First-principles data

compound; space group; case; functional; result; expt.
CdTi3N2; P63/mmc; -; r2SCAN meta-GGA; atomic volume 13 A^3/atom; -
Zn2(PO4)(OH); P-1; (0 0 1) slab; r2SCAN meta-GGA; valence band maximum below the vacuum level 7.4 eV; -
AuSi; Cmcm; (1 1 0) slab; DFT (PBEsol); surface energy per unit area 0.7 J m⁻²; -
TmIr3B2; P6/mmm; -; r2SCAN meta-GGA; "width of the photon-energy interval showing hyperbolic behaviour 0.00 eV; C*ab 9; L* value 80; a* value -3; b* (yellowness/blueness) 9; lowest of the three principal plasma energies 3.30 eV"; -
Y11Ag4In9; Cmmm; (2 3 0) slab; r2SCAN meta-GGA; surface energy per unit area 1.0 J m⁻²; -
GdFeB4; Pbam; -; r2SCAN meta-GGA; "largest atomic magnetic moment 6.96 μB; Js 1.09 T; abs(P(EF)) 21 %; ferromagnetic stabilization energy relative to the lowest competing magnetic order -28 meV per magnetic atom"; -
ZnAlPS; R3m; -; strained cells' levels (r²SCAN, without spin-orbit coupling); electron deformation potential 2.2 eV; -
Hg8In; C2/m; (2 0 -3) slab; r²SCAN+rVV10; surface energy per unit area 0.5 J m⁻²; -
Bi5Fe2O12; C2/m; -; r2SCAN meta-GGA; "largest atomic magnetic moment 3.42 μB; Js 0.00 T; abs(P(EF)) 0.00 %; ferromagnetic stabilization energy relative to the lowest competing magnetic order -15 meV per magnetic atom"; -
Ca3Pd2Ga2; Pbcm; -; r2SCAN meta-GGA; "mean imaginary relative permittivity ε″ due to interband transitions in the 800–2500 nm range 43.5; average C_abs/V of a small sphere in water (λ = 700–1350 nm) 4.1 μm² per μm³; average C_abs/V of a small sphere in water (λ = 400–700 nm) 32.1 μm² per μm³"; -
Cu2CdIn2Se5; C2221; -; HSE06 hybrid DFT; "calculated smallest valence-to-conduction band separation at the same k-point 0.90 eV; theoretical density 5.59 g/cm^3; E_compound − E_competing phases 4 meV/atom"; -
LaGaOSe2; Pca21; -; HSE06 hybrid DFT; calculated E_gap 2.6 eV; -
CdSn3Nb2O9; Cm; -; r2SCAN meta-GGA; formation energy -2.0 eV/atom; -
lithium niobate-type MgTiO3; -; -; r2SCAN meta-GGA; atomic volume 10 A^3/atom; MgTiO3 (R-3): volume = 10.26 Å³/atom (diffraction)
CdGa4As4Se; R3m; -; Boltzmann equation in r²SCAN; "proportion of κL due to wave-like phonon tunnelling at room temperature (Boltzmann equation, r2SCAN) 1.09 %; r2SCAN Boltzmann-transport lattice thermal conductivity anisotropy (highest/lowest direction) at room temperature 2.46; 300 K lattice thermal conductivity (LTC) in the lowest-κ direction from r2SCAN Boltzmann transport calculations 5.89 W m-1 K-1; mean relative spectral width of the phonon modes at room temperature from Boltzmann transport theory at the r²SCAN level 0.83 %; lattice thermal conductivity (κxx + κyy + κzz)/3 at room temperature (r2SCAN, BTE) 11.64 W m-1 K-1"; -
Zn8TeSe7; F-43m; -; r2SCAN meta-GGA; "modulus of rigidity (G) 29 GPa; elastic modulus 76 GPa"; -